Simulation summary

Formula & Space group & observed & Method & Result \\
\hline
MgIn2O4 & Imma & - & r2SCAN+rVV10 & theoretical smallest direct band-gap energy E$_{g}$,dir 2.01 eV \\
Ca$_{2}$IP & R$\bar{3}$m, No. 166 & - & HSE06 hybrid DFT & theoretical smallest direct band-gap energy E$_{g}$,dir 2.74 eV \\
MgZn3O4 & Pmn21 & MgZn3O4 (alloy, P63mc): band gap 3.83 eV (film, optical absorption) & HSE06 hybrid DFT & theoretical smallest direct band-gap energy E$_{g}$,dir 3.23 eV \\
Ba$_{2}$Ga$_{2}$O$_{5}$ & Pbca, No. 61 & - & HSE06 hybrid DFT & theoretical smallest direct band-gap energy E$_{g}$,dir 4.84 eV; theoretical E$_{gap}$ with SO coupling 4.79 eV; ρ 5.71 g/cm3; energy above the convex hull of competing phases 37 meV atom⁻¹ \\
ordered BeGe$_{0.5}$Si$_{0.5}$P$_{2}$ & I$\bar{4}$, No. 82 & - & r2SCAN meta-GGA & theoretical smallest direct band-gap energy E$_{g}$,dir 1.55 eV \\
Li$_{6}$O$_{7}$Si$_{2}$ & P$\bar{4}$2$_{1}$m, No. 113 & - & HSE06 hybrid DFT & theoretical smallest direct band-gap energy E$_{g}$,dir 6.94 eV \\
AgCdCuSiTe$_{4}$ & I$\bar{4}$, No. 82 & - & HSE06 hybrid DFT & theoretical smallest direct band-gap energy E$_{g}$,dir 1.16 eV; ρ 5.71 g/cm3; energy above the convex hull of competing phases 2 meV atom⁻¹ \\
As2Te2Se & R-3m & - & HSE06 hybrid DFT & theoretical smallest direct band-gap energy E$_{g}$,dir 0.75 eV \\
AsGePZn & I2$_{1}$2$_{1}$2$_{1}$, No. 24 & - & r2SCAN meta-GGA & theoretical smallest direct band-gap energy E$_{g}$,dir 1.22 eV \\
Ca$_{2}$O$_{8}$Pd$_{3}$ & C2/m, No. 12 & - & HSE06 hybrid DFT & theoretical smallest direct band-gap energy E$_{g}$,dir 2.99 eV; theoretical E$_{gap}$ with SO coupling 2.85 eV \\
AsCa$_{3}$P$_{2}$ & P$\bar{6}$2m, No. 189 & - & HSE06+D3 & theoretical smallest direct band-gap energy E$_{g}$,dir 1.70 eV; ρ 3.02 g/cm3; energy above the convex hull of competing phases 11 meV atom⁻¹ \\
Li6UO6 & R-3m & - & HSE06 hybrid DFT & theoretical smallest direct band-gap energy E$_{g}$,dir 4.06 eV; theoretical E$_{gap}$ with SO coupling 3.70 eV \\
HfO$_{4}$Sn & P2/c, No. 13 & - & HSE06 hybrid DFT & theoretical smallest direct band-gap energy E$_{g}$,dir 5.25 eV; theoretical E$_{gap}$ with SO coupling 5.21 eV \\
BaC$_{2}$O$_{6}$Rb$_{2}$ & R$\bar{3}$m, No. 166 & - & HSE06 hybrid DFT & theoretical smallest direct band-gap energy E$_{g}$,dir 5.43 eV \\
ClGeLuO$_{3}$ & C2/m, No. 12 & - & HSE06 hybrid DFT & theoretical smallest direct band-gap energy E$_{g}$,dir 5.88 eV; ρ 6.53 g/cm3; energy above the convex hull of competing phases 35 meV atom⁻¹ \\
C$_{2}$HfN$_{4}$ & Pbcn, No. 60 & - & HSEsol & theoretical smallest direct band-gap energy E$_{g}$,dir 3.73 eV; ρ 3.78 g/cm3; energy above the convex hull of competing phases 49 meV atom⁻¹ \\
H-BLaO$_{3}$ & P2$_{1}$/m, No. 11 & - & r2SCAN meta-GGA & theoretical smallest direct band-gap energy E$_{g}$,dir 4.96 eV \\
stannite Ag2CdGeSe4 & I-42m & - & HSE06 hybrid DFT & theoretical smallest direct band-gap energy E$_{g}$,dir 0.88 eV; ρ 5.58 g/cm3; energy above the convex hull of competing phases -2 meV atom⁻¹ \\
ordered Hg$_{0.75}$Cd$_{0.25}$Te & P$\bar{4}$3m, No. 215 & - & HSE06 hybrid DFT & theoretical smallest direct band-gap energy E$_{g}$,dir 0.33 eV \\
F$_{6}$IrLi & R$\bar{3}$, No. 148 & - & r2SCAN meta-GGA & theoretical smallest direct band-gap energy E$_{g}$,dir 0.43 eV \\
O$_{4}$Sn$_{2}$Ti & P4$_{2}$/mbc, No. 135 & band gap 1.5 eV (powder, surface photovoltage spectroscopy), optical gap 1.5 eV (roughly, the onset of the photovoltage, at an unstated temperature, by surface photovoltage spectroscopy, on a powder) & r2SCANh & theoretical smallest direct band-gap energy E$_{g}$,dir 1.91 eV; theoretical E$_{gap}$ with SO coupling 1.86 eV; ρ 5.42 g/cm3; energy above the convex hull of competing phases 38 meV atom⁻¹ \\
GeMo$_{2}$O$_{8}$ & P2/c, No. 13 & - & HSE06 hybrid DFT & theoretical smallest direct band-gap energy E$_{g}$,dir 4.04 eV; ρ 5.32 g/cm3; energy above the convex hull of competing phases 110 meV atom⁻¹ \\
BO$_{6}$Sc$_{3}$ & Cm, No. 8 & - & r2SCAN meta-GGA & theoretical smallest direct band-gap energy E$_{g}$,dir 3.90 eV \\
CaMg$_{2}$N$_{2}$ & P$\bar{3}$m1, No. 164 & band gap 3.2 eV (trigonal P-3m1, powder, 300 K, diffuse reflectance) & r2SCAN meta-GGA & theoretical smallest direct band-gap energy E$_{g}$,dir 2.80 eV \\
Cs$_{2}$O$_{4}$Ru & Pnma, No. 62 & - & HSE06 hybrid DFT & theoretical smallest direct band-gap energy E$_{g}$,dir 2.68 eV \\
AgGa$_{2}$LiS$_{4}$ & I$\bar{4}$, No. 82 & - & HSE06 hybrid DFT & theoretical smallest direct band-gap energy E$_{g}$,dir 3.20 eV; ρ 3.80 g/cm3; energy above the convex hull of competing phases -1 meV atom⁻¹ \\
cubic BaSnO3 & Pm-3m & smallest direct gap 3.57 eV (cubic perovskite, single crystal, 300 K, STEM-EELS) & HSE06 hybrid DFT & theoretical smallest direct band-gap energy E$_{g}$,dir 2.95 eV \\
Ca$_{2}$HfO$_{4}$ & Pbam, No. 55 & - & HSE06 hybrid DFT & theoretical smallest direct band-gap energy E$_{g}$,dir 5.47 eV \\
Ag$_{2}$GeHgS$_{2}$Se$_{2}$ & C2, No. 5 & - & HSE06 hybrid DFT & theoretical smallest direct band-gap energy E$_{g}$,dir 1.08 eV; theoretical E$_{gap}$ with SO coupling 1.04 eV \\
Al$_{2}$GeSe & I$\bar{4}$2d, No. 122 & - & HSE06+D3 & theoretical smallest direct band-gap energy E$_{g}$,dir 1.95 eV; theoretical E$_{gap}$ with SO coupling 1.73 eV; ρ 3.72 g/cm3; energy above the convex hull of competing phases 46 meV atom⁻¹ \\
CLu$_{2}$N$_{2}$O$_{2}$ & P$\bar{3}$m1, No. 164 & - & HSE06 hybrid DFT & theoretical smallest direct band-gap energy E$_{g}$,dir 5.16 eV; ρ 7.57 g/cm3; energy above the convex hull of competing phases -36 meV atom⁻¹ \\
Cu2HgGeSeS3 & Cm & - & HSE06 hybrid DFT & theoretical smallest direct band-gap energy E$_{g}$,dir 0.98 eV \\